Computed values

Formula  Space group  System  Method  Remark  Maximum zone-center phonon frequency (no LO-TO splitting) [cm^-1]  expt.
ZrO2 (zirconia)  Fm-3m  lattice fixed to that of CeO2  DFT (PBE)  without LO-TO splitting  389  unstrained ZrO2 (monoclinic, P21/c): highest zone-centre phonon = 757 cm⁻¹ (highest Raman-active mode, Raman spectroscopy)
In4PAs3  Cmmm  -  SevenNet-l3i5 (machine-learned potential)  without LO-TO splitting  158  -
Ba2CaTi3O9  P4/mmm  -  DFT (PBEsol)  without LO-TO splitting  807  -
NbRh3  Pm-3m  -  DFT (PBE)  without LO-TO splitting  211  -
GeBi2S2Te2  Imm2  -  PET-OMat-S (machine-learned potential)  without LO-TO splitting  296  -
beta-Ge3N4  P63/m  -  DFT (PBEsol)  without LO-TO splitting  890  Ge3N4 (Fd-3m): highest zone-centre phonon = 856 cm⁻¹ (powder, Raman spectroscopy)
CaTiO3 (calcium titanate)  Pm-3m  lattice fixed to that of SrTiO3  DFT (PBEsol)  without LO-TO splitting  537  -
GaAl3As4  Amm2  +1.5% [100] uniaxial strain  r²SCAN+D3(BJ)-ATM  without LO-TO splitting  387  -
vacancy-ordered double perovskite rubidium hexachlorostannate  -  uniaxial [110] strain of +3%, laterally clamped  r2SCAN meta-GGA  without LO-TO splitting  305  Rb2SnCl6 (Fm-3m): highest zone-centre phonon = 318 cm⁻¹ (at room temperature, by Raman spectroscopy, on small crystals)
Ba3AsBi  P63/mmc  -  DFT (PBE)  without LO-TO splitting  196  -
B1 potassium fluoride  -  +0.8% (001) biaxial strain  MACE-MPA-0 (machine-learned potential)  without LO-TO splitting  171  unstrained KF (Fm-3m): highest zone-centre phonon = 185.8 cm⁻¹
MgCd2BeS4  P3m1  -  PET-OMat-S (machine-learned potential)  without LO-TO splitting  588  -
bulk Janus 3R-MoSSe  -  -2% (0001) biaxial strain  GFN1-xTB (tight binding)  doubtful: it relaxed to a cell whose proportions differ from the given one's by over 8%; without LO-TO splitting  372  MoSSe (Janus 2H-type monolayer, P3m1): highest zone-centre phonon = 441 cm⁻¹ (monolayer, 298 K, Raman)
Sn6SSe3Te2  P3m1  -  DFT (PBEsol)  without LO-TO splitting  195  -
SrAgSeBr  P4/nmm  -  PET-MAD-S 1.6 (machine-learned potential)  without LO-TO splitting  176  -
C40 chromium disilicide  -  -1.5% (0001) biaxial strain  DFT (PBE)  without LO-TO splitting  477  CrSi2 (P6222): highest zone-centre phonon = 456 cm⁻¹ (the highest Raman-active mode, at 295 K, by Raman spectroscopy, on a single crystal)
ScN  P63/mmc  -  SevenNet-l3i5 (machine-learned potential)  without LO-TO splitting  430  ScN (Fm-3m): highest zone-centre phonon = 340.7 cm⁻¹ (film, spectroscopic ellipsometry)
TiWO5  Pmn21  -  MACE-MPA-0 (machine-learned potential)  without LO-TO splitting  880  -
WSiC2  P3m1  -  PET-MAD-S 1.6 (machine-learned potential)  without LO-TO splitting  832  -
CdSnCuO3  Pmm2  -  MACE-MPA-0 (machine-learned potential)  without LO-TO splitting  554  -
CoCuAl  P3m1  -  SevenNet-0 (machine-learned potential)  without LO-TO splitting  375  -
Hf4S7Se  Pm  -  PET-OMAD-S+D3(BJ) (machine-learned potential)  without LO-TO splitting  330  -
NaLaZr2O6  P4/mmm  -  MACE-MPA-0 (machine-learned potential)  without LO-TO splitting  772  -
zinc-blende aluminum arsenide  F-43m  -2% (001) biaxial strain  LAK  without LO-TO splitting  374  unstrained AlAs (zinc blende, F-43m): highest zone-centre phonon = 363 cm⁻¹ (Raman)
ScAlN2  P3m1  +1.5% (0001) biaxial strain  DFT (PBE)  without LO-TO splitting  640  -
YScInN3  I4mm  -1% (100) biaxial strain  r2SCAN meta-GGA  without LO-TO splitting  610  -
TiS2  P-3m1  -  GFN1-xTB (tight binding)  doubtful: it relaxed to a cell whose proportions differ from the given one's by over 8%; without LO-TO splitting  312  -
HfTi2VSi4  Pmmm  -  DFT (PBE)  without LO-TO splitting  379  -
CuAu-I-type Ga2SbAs  -  -  PW91  without LO-TO splitting  228  -
WMoN2  Pmm2  -  SevenNet-0 (machine-learned potential)  without LO-TO splitting  508  -
Rb2CaH4  I4/mmm  -3% (110) biaxial strain  rVV10  without LO-TO splitting  1225  -
rock-salt silicon carbide  -  +1% (001) biaxial strain  GFN1-xTB (tight binding)  without LO-TO splitting  352  unstrained SiC (3C (zinc blende), F-43m): highest zone-centre phonon = 797.5 cm⁻¹ (292 K, FTIR reflectance)